Calculated properties

Crystal & Symmetry & experiment & Theory & Formation energy [eV atom⁻¹] \\
\hline
rock-salt NaI & - & formation enthalpy -287.9 kJ/mol (298 K, thermochemical table) & HSE06+D3 & -1.46 \\
NbS$_2$Cl$_2$ & C2/m, no. 12 & - & GGA-PBEsol & -1.13 \\
BaZnOS & Cmcm & - & PBE+D3 & -1.88 \\
NbPt3 & P21/m & - & r2SCAN+rVV10, corrected for spin-orbit coupling & -0.70 \\
Co3Al2Si3O12 & Ia-3d & - & r2SCAN+D4 & -2.56 \\
chalcopyrite LiInTe$_2$ & - & - & B3LYP & -0.85 \\
rock-salt ZrN & - & formation enthalpy -365.5 kJ/mol (298 K) & GGA-PBE & -1.74 \\
Heusler Co$_2$FeGe & - & formation enthalpy -46 kJ/mol (give or take 0.022, at 298 K, by direct synthesis calorimetry) & revPBE & -0.15 \\